{"formula": "RuRh2Ga3", "sg": "P4/mmm, tetragonal", "xc": "LDA", "electronic density of states near the Fermi level (within about 0.2 eV) [states/eV per atom]": 0.288}
{"formula": "CaV2O6", "sg": "C2/m, monoclinic", "case": "[001] axis strained uniaxially by +0.5%", "xc": "r2SCAN", "length of lattice vector b [angstrom]": 3.632, "cell parameter along the c axis [angstrom]": 7.168, "ρ [g/cc]": 3.090, "nearest-neighbor distance averaged over all atoms [angstrom]": 1.774, "shortest O–neighbor distance in the first coordination shell [angstrom]": 1.621, "longest O–X distance (X = first-shell neighbor) [angstrom]": 1.988, "experimental value": "CaV2O6 (C2/m): a = 10.049, b = 3.671, c = 7.033 Å (powder XRD, on the paper's own axes)"}